DFT results

formula  symmetry  case  method  remark  result  experiment
As1 Cu2 Ga1 Se4  I-42m  -  DFT-PBEsol  -  V/N 22.6 Å³ per atom  -
Mo2 S5 Se1 V1  P3m1  -  HSE06+D3(BJ)  -  formation energy -1.04 eV atom⁻¹  -
Cd4ZnSeTe4  I-4m2  -0.75% biaxial strain in the (001) plane  hybrid DFT (HSE06)  -  calculated band gap 1.46 eV  -
In2B4P3Sb3  P3m1  -  DFT-PBEsol  -  C44 44.13 GPa; Voigt-Reuss-Hill Poisson ratio ν_VRH 0.250; HV (empirical estimate) 7.948 GPa; longitudinal wave speed cL in a polycrystal 5.454 km s⁻¹; transverse acoustic velocity vT in polycrystalline form 3.151 km s⁻¹; elastic Debye temperature θD 389.7 K  -
S3 Se2 Te1 Ti3  R3  +1.2% uniaxial strain along [0001]  rVV10  -  calculated band gap 0.00 eV  -
InGa4PSb4  I-4  on the lattice of InAl4PSb4  hybrid DFT (HSE06)  -  calculated smallest valence-to-conduction band gap at the same k-point 0.799 eV  -
Ge1 Mg4 N8 Si3  P1  +2.4% uniaxial strain along [010]  DFT-PBEsol  without LO-TO splitting  ω_max(Γ) 914 cm-1  -
Ca2Ag3La  P4/mmm  on the lattice of Ca2Mg3La  DFT-PBEsol  -  ρλ figure of merit for c-axis transport 16.76 10⁻¹⁶ Ω m²  -
Sb4Se3  R-3m  at 1 GPa  rVV10  -  a-axis length 4.206 Å; c lattice constant 39.67 Å; mass per unit volume 5.935 g/cm3; mean NN distance 2.907 Å; smallest first-neighbour distance of antimony 2.867 Å; longest center-to-vertex distance in the Sb coordination polyhedron 3.049 Å  -
Cu3 Rh2  I4/mmm  at 4 GPa  DFT (r2SCAN)  -  volumetric strain -1.959 %  -
Hg2TiSe2S2  Fmm2  -  PET-OMat-S (machine-learned potential)  -  softest optical mode frequency at q = 0 (negative if unstable) 23.86 cm-1  -
rock-salt BaO  Fm-3m  -  HSE06@PBE  -  calculated smallest valence-to-conduction band gap at the same k-point 3.332 eV  smallest direct gap = 3.98 eV (NaCl type, single crystal, 2 K, direct gap at X point)
Ag1 Au1 Zn2 Zr2  Amm2  -  DFT-PBEsol  -  DOS within ~0.4 eV of EF 0.542 states/eV per atom; highest zone-center phonon frequency of the computed cell 234.0 cm-1; formation energy referenced to the P-6m2 phases of ZrAgZn and ZrAuZn -1.365 meV per atom  -
In2 Se6 Zn3  R3  -  DFT-PBEsol  -  Hill shear modulus 21.28 GPa; Young's modulus E in the Hill approximation 54.71 GPa; C11 74.86 GPa; C12 32.48 GPa; C13 20.28 GPa; C33 86.76 GPa  -
TiAu2  I4/mmm  -  DFT (LDA)  -  V/N 16.1 Å³ per atom  volume = 16.74 Å³/atom (diffraction)
Ba1 F1 La1 S2  P4/nmm  +1% biaxial strain in the (100) plane  hybrid DFT (HSE06)  -  c lattice constant 14.84 Å; mass per unit volume 4.510 g/cm3; mean NN distance 2.696 Å; smallest first-neighbour distance of lanthanum 2.599 Å; longest center-to-vertex distance in the La coordination polyhedron 2.599 Å; lattice strain Δd/d0 of the (100) planes -0.660 %  -
Ca1 Hg2 Sb2  P-3m1  -  DFT (LDA)  -  V/N 27.2 Å³ per atom  -
lanthanum hafnium oxide  C2/m  -  DFT (r2SCAN)  -  formation energy -3.78 eV atom⁻¹  -
Lu1 O8 Sc1 V2  I-4m2  -  TASK  -  average electron effective mass 1.20 mₑ  -
In1 N2 Sc1  R3m  -  DFT-PBEsol  doubtful  static relative permittivity 13.1  -
TiSe  P-6m2  -  DFT (r2SCAN)  -  calculated band gap 0.00 eV  -
Sc2PBi  P63/mmc  at 0.5 GPa  HISS  without LO-TO splitting  ω_max(Γ) 304 cm-1  -
Ni1 Sc1 Y1 Zn1  F-43m  -  SevenNet-l3i5 (machine-learned potential)  -  V/N 19.1 Å³ per atom  -
Co1 Ir4  R-3m  -  DFT-PBEsol  -  C13 167.6 GPa; C33 670.3 GPa; C44 190.0 GPa; maximum local spin moment 1.516 Bohr magnetons; Voigt-Reuss-Hill Poisson ratio ν_VRH 0.241; longitudinal wave speed cL in a polycrystal 5.599 km s⁻¹  -